First-principles data

Task: estimate the r2SCAN result for YRh₃P₂ (C2/m, monoclinic).
Answer: formation energy -1.2 eV/atom

Task: estimate the r2SCAN result for Cr2SiO4 (Fddd).
Answer: density 4.27 g/cm³, energy above competing phases 110 meV/atom and cohesive energy 5.61 eV/atom

Task: estimate the r2SCAN+rVV10 result for the (211) surface of Zr3Si2 (P4/mbm).
Answer: work function 3.8 eV

Task: estimate the BEEF-vdW, on RPBE's structures result for the (311) surface of C15 HfW2 (Fd-3m) (slab: large).
Answer: adsorption energy of H2O by BEEF-vdW -0.92 eV, adsorption energy of NH3 by BEEF-vdW -1.29 eV and adsorption energy of H2O less that of NH3 by BEEF-vdW 0.374 eV

Task: estimate the r2SCAN+U+rVV10 result for diiron nickel tetraoxide (P4₁22, tetragonal).
Answer: bulk modulus 202 GPa
Measurements on NiFe2O4 (Fd-3m) find a bulk modulus of 198.2 GPa (single crystal, from measured single-crystal elastic constants).

Q: What does r2SCAN give for Sc6Sn2O (Fm-3m)?
A: The net magnetic moment is 0.5 μB/atom.

Task: estimate the r2SCAN result for spinel ZnFe2O4 (Fd-3m).
Answer: density 5.36 g/cm³, energy above competing phases 30 meV/atom and cohesive energy 4.81 eV/atom
In the lab, it shows a density of 5.4 g/cm³ (spinel, X-ray density).

Task: estimate the r2SCAN result for Gd₁₂BiNb₃O₂₈ (C2/m, monoclinic).
Answer: density 7.71 g/cm³, energy above competing phases 5 meV/atom and cohesive energy 6.78 eV/atom

Q: What does HSE06 with spin-orbit coupling where it matters, at 300 K give for Cu₂GaBSe₄ (I4̄, tetragonal)?
A: The density-of-states mass of the holes in HSE06 is 0.78 mₑ.

Q: What does r2SCAN give for CaCu₃Se₃ (101̄1) (R3̄, rhombohedral)?
A: The surface energy is 0.4 J/m2.

Task: estimate the r2SCAN result for Ni₂MnGa (213) (I4/mmm, tetragonal).
Answer: surface energy 1.9 J/m2

Task: estimate the r2SCAN result for Zr₂RhCu (Fm3̄m, cubic).
Answer: formation energy -0.4 eV/atom

Q: What does PBEsol give for Mo3Te4 (R-3)?
A: The volume is 25 Å³/atom.
In the lab, it shows a volume of 24.94 Å³/atom (293 K, diffraction).

Q: What does r2SCAN give for Au7CdAl2 (I4/mmm)?
A: The bulk modulus is 122 GPa.

Task: estimate the HSE06 result for BaGe₃O₄ (P6̄2c, hexagonal).
Answer: bulk modulus in HSE06 40 GPa, shear modulus in HSE06 22 GPa and Young's modulus in HSE06 56 GPa

Q: What does r2SCAN give for a neutral vacancy on the O sublattice in rock-salt nickel monoxide?
A: The change of the net moment by a vacancy is 0.00 μB.